Q: What does r2SCAN+rVV10 give for VSnS4 (space group P-3m1) (remark: doubtful)?
A: The density of states N(E) averaged over approximately EF ± 0.2 eV is 0.290 states/eV per atom and the spin polarization P close to the Fermi level is 92.72 %.

Task: estimate the PBEsol result for Nb3MoN4 (space group Pmm2) (under uniaxial strain of +4.5% in the [010] direction, other dimensions fixed).
Answer: calculated Eg 0.00 eV

Task: estimate the GW (G₀W₀@PBE) result for Mo2Se3Te (space group P3m1) (ε_biax = -0.8% in the (0001) plane).
Answer: calculated lowest direct bandgap 1.538 eV
In experiments on Mo2Se3Te (alloy, P63/mmc), the optical gap is 1.42 eV (1 layer, photoluminescence peak).

Task: estimate the PBE result for Pt6CoNiSi8 (space group Cm).
Answer: calculated Eg 0.00 eV

Q: What does HSEsol give for TiSi2O6 (space group C222)?
A: The calculated lowest direct bandgap is 6.080 eV.

Task: estimate the PET-OMAD-S (machine-learned potential) result for Ga7BP8 (space group Pm).
Answer: bulk modulus 87 GPa

Q: What does PET-OMAD-S (machine-learned potential) give for cubic Laves phase Mg2La?
A: The volume is 27.3 A^3/atom.
Experiment gives it a volume of 28.27 Å³/atom (diffraction).

Task: estimate the PBE result for Ga3AlAs4 (space group Cm).
Answer: calculated Eg 0.69 eV
Measurements on Ga0.75Al0.25As (alloy, F-43m) find a band gap of 1.81 eV (film, 300 K, direct, reflectivity).

Q: What does PBE give for MgSc6HfO12 (space group C2) (ε_biax = -1% in the (001) plane)?
A: The calculated Eg is 3.86 eV.

Task: estimate the HSE06 result for Sr2MgB2O6 (space group C2/m) (ε_biax = +1.5% in the (010) plane).
Answer: calculated Eg 6.14 eV
Experiment gives unstrained Sr2MgB2O6 (C2/m) an optical gap of 7.21 eV (single crystal, UV cut-off edge in transmission).

Q: What does PBEsol give for MgCoGeO4 (space group Imma) (ε_biax = +1% in the (010) plane)?
A: The largest on-site spin moment is 2.317 Bohr magnetons, the strain energy is 1.844 meV per atom and the mean in-plane stress σ∥ (positive = tensile) is 2.904 GPa.

Q: What does B3LYP give for Cd3Se2Te (space group P3m1) (ε_biax = +1% in the (0001) plane)?
A: The calculated Eg is 1.16 eV.

Q: What does GFN1-xTB (tight binding) give for AlB3N4 (space group Imm2) (at 4 GPa) (remark: doubtful)?
A: The reciprocal of the direction-averaged inverse hole effective mass is 1.304 m0.

Task: estimate the r2SCAN result for SrTi2HfO6 (space group R32).
Answer: net spin moment 0.19 μB/atom

Task: estimate the PET-OMat-S (machine-learned potential) result for In2AlAs3 (space group I-4m2) (remark: without LO-TO splitting).
Answer: ω_max(Γ) 332 cm⁻¹

Task: estimate the PBEsol result for Ti5Mo2C3N4 (space group Cm) (ε_biax = -3% in the (001) plane).
Answer: density of states N(E) averaged over approximately EF ± 0.4 eV 0.380 states/eV per atom and mean in-plane stress σ∥ (positive = tensile) -19.20 GPa

Q: What does PBE give for CSi3 (space group Fmm2)?
A: The mass density is 2.540 g/cm^3, the nearest-neighbor distance averaged over all atoms is 1.954 Å, the lattice constant a is 3.400 Å, the unit cell dimension b is 8.895 Å, the c-axis lattice parameter is 8.322 Å and the average distance from the C site to its 4 nearest neighbors is 1.958 Å.

Q: What does PBE give for Ca5Ni2Sb (space group I4/mcm)?
A: The formation enthalpy is -0.40 eV/atom.

Q: What does PBEsol give for bcc niobium (under 4 GPa)?
A: The lattice constant a is 3.245 Å, the mass density is 9.034 g/cm^3, the nearest-neighbor distance averaged over all atoms is 2.810 Å, the shortest center-to-vertex distance in the Nb coordination polyhedron is 2.810 Å, the maximum distance from Nb to its first-shell neighbors is 2.810 Å and the volume change is -2.032 %.
In the lab, Nb (Im-3m) at ambient pressure shows a = 3.3 Å (293 K, X-ray diffraction) and a density of 8.57 g/cm³ (at STP).

Q: What does PET-OMat-S (machine-learned potential) give for In2AlP2As (space group P3m1) (under 1.5 GPa)?
A: The volume is 24.8 A^3/atom.

Task: estimate the PBE result for cubic lanthanum aluminate (space group Pm-3m) (ε_biax = +0.5% in the (001) plane) (remark: doubtful).
Answer: reciprocal of the direction-averaged inverse hole effective mass 0.909 m0

Task: estimate the r2SCAN result for LaSO (space group Cmce) (-0.75% [100] uniaxial strain).
Answer: average electron effective mass 0.67 m0

Task: estimate the PBE result for InGaAs2 (space group P-4m2) (at the lattice parameters of InGaP2).
Answer: GH 31.74 GPa, Young's modulus (Voigt–Reuss–Hill average) 85.33 GPa, C11 139.9 GPa, C12 55.61 GPa and C13 77.56 GPa

Task: estimate the PBE result for AuBe5-type ZrCu5.
Answer: formation enthalpy -0.13 eV/atom

Q: What does PBE give for KNaGa2O4 (space group P1) (remark: doubtful: it includes the strain energy of another functional's geometry)?
A: The formation enthalpy is -1.70 eV/atom.

Q: What does PBEsol give for HfVP2 (space group Imm2)?
A: The volume is 15.4 A^3/atom.

Task: estimate the PBE result for Ta2AsP (space group Imm2) (+1% biaxial strain in the (001) plane).
Answer: lattice constant a 3.413 Å, unit cell dimension b 3.454 Å, c-axis lattice parameter 11.49 Å, mass density 11.47 g/cm^3, nearest-neighbor distance averaged over all atoms 2.570 Å and shortest center-to-vertex distance in the P coordination polyhedron 2.536 Å

Task: estimate the PBEsol result for ScMn2AlC (space group P4/mmm) (↑↓↑↓ spin stacking of (001) planes).
Answer: volume 12.6 A^3/atom

Q: What does mBJ give for calcite-type nickel carbonate (under +1.5% shear between [11-20] and [1-100])?
A: The largest on-site spin moment is 1.813 Bohr magnetons.
As measured, NiCO3 (R-3c) has an ordered moment of 1.9 μB (for Ni, at 4.5 K, by neutron diffraction, on a powder).

Q: What does r2SCAN+rVV10 give for ZrSiS (space group P4/nmm)?
A: The calculated Eg is 0.00 eV.
In the lab, ZrSiS (P4/nmm) shows a band gap of 0 eV (tetragonal layered, metallic, no gap).

Task: estimate the r2SCAN+rVV10 result for an ultrathin sheet of GeBiSbS4 (under an in-plane biaxial strain of +1%) (remark: doubtful).
Answer: conduction band minimum below the vacuum level 5.08 eV

Q: What does PBE give for ZrTiN2 (space group R-3m)?
A: The volume is 11.0 A^3/atom.